Computed values

crystal; space group; case; experimental value; functional; remark; result
Nb8Au(110) surface; I4/mmm; film thickness 6.8 Å; -; r²SCAN+SOC; -; density of states within about 0.2 eV of the Fermi level 1.211 states/eV per atom
La3Pt4Ge2(010) surface; C2/m; film thickness 6.5 Å; -; PBEsol; -; calculated band gap 0.0 eV
Cu2CdGeSe3S; Cm; -; -; HSE06; -; calculated band gap 1.0 eV
VMo4Si3(101) surface; I4/mcm; film thickness 8.6 Å; -; HSE06; -; calculated band gap 0.0 eV
Cr2WMoN4; P3m1; -; -; PBEsol; -; "elastic constant C33 819.1 GPa; elastic constant C44 226.3 GPa; Poisson's ratio (Hill average) 0.241"
V6Pd3NiAg2; C2/m; -; -; BLYP; doubtful: it includes the strain energy of another functional's geometry; energy of mixing from V2PdAg and V2PdNi in the P4/mmm structure 0.595 meV/atom
AgSO3; C2/m; -; -; r²SCAN+D4; -; calculated band gap 0.0 eV
BaPt4In6; I-42m; -; -; PBEsol; -; "density of states within about 0.4 eV of the Fermi level 0.360 states/eV per atom; shear modulus (Hill average) 50.63 GPa; Young's modulus (Hill average) 130.2 GPa; elastic constant C11 177.0 GPa; elastic constant C12 53.86 GPa; elastic constant C13 66.91 GPa"
UTcC2(001) surface; Pnma; film thickness 11.0 Å; -; r²SCAN+D3(BJ); -; surface energy 3.1 J/m²
HfZr3Ti4N8; R3m; V substituting for Ti (site 3 of 4), 25% V; -; PBEsol; -; density of states within about 0.4 eV of the Fermi level 0.441 states/eV per atom
TlSe-type TlInTe2; I4/mcm; -; -; rSCAN; doubtful: it includes the strain energy of another functional's geometry; formation energy -0.5 eV per atom
MgAl2Se2S2; C2; -; -; LDA; -; "hole mass (harmonic mean over directions) 1.037 m_e; energy of mixing from MgAl2Se4 and MgAl2S4 in the I-42m structure 1.950 meV/atom"
RhPtGe2; Pmn2_1; -; -; PBEsol; -; "density of states within about 0.2 eV of the Fermi level 0.185 states/eV per atom; shear modulus (Hill average) 77.96 GPa; Young's modulus (Hill average) 204.0 GPa; Poisson's ratio (Hill average) 0.308; longitudinal speed of sound in a polycrystal 4.868 km/s; transverse speed of sound in a polycrystal 2.562 km/s"
Sr4NiS6; R-3c; -; -; PET-OMat-S (machine-learned potential); -; "elastic constant C44 21.33 GPa; highest zone-centre vibration of the computed cell 278.7 cm⁻¹; Poisson's ratio (Hill average) 0.276; longitudinal speed of sound in a polycrystal 4.447 km/s; transverse speed of sound in a polycrystal 2.472 km/s; elastic Debye temperature 284.4 K"
L12 TaIr3; Pm-3m; -; volume 14.70 Å³/atom (diffraction); TM; -; volume 15 Å³ per atom
Pd8Au2Te; C2/m; -; -; PET-MAD-S 1.6 (machine-learned potential); without LO-TO splitting; highest zone-center phonon 179 cm⁻¹
B2 ThSe(110) surface; -; film thickness 10.2 Å; -; PET-MAD-S 1.6 (machine-learned potential); -; surface energy 0.8 J/m²
Ni2BiSbO8; Imm2; -; -; HSE06; doubtful: it includes the strain energy of another functional's geometry; energy of mixing from NiBiO4 and NiSbO4 in the I41md structure 4.771 meV/atom
Ca2Ir3AuGe4; P-4m2; -; -; HSEsol; -; density of states within about 0.4 eV of the Fermi level 0.463 states/eV per atom
Ca3InN3; Cmcm; (001) surface, 12.5 Å film; -; HISS; -; ionization energy 4.2 eV
Ba2FeNbO6; P4/mmm; neutral Fe antisite on the Nb site, 40-atom host supercell, chemical potentials taken from the elemental phases; -; r2SCAN; "not the ground state; doubtful"; formation energy 5.6 eV
ScS; P63/mmc; (11-20) surface, 3.6 Å film; -; PBEsol; -; work function 3.9 eV
Pb2PdCl6(001) surface; P2_1/c; film thickness 12.1 Å; -; HISS+SOC; -; calculated band gap 3.7 eV
K2TlSbCl6; R3; neutral K monovacancy (site 1 of 2), 30 atoms per supercell; -; HSE12s; doubtful; "net spin moment of the cell 0.500 μB; largest spin moment on one atom 0.105 μB"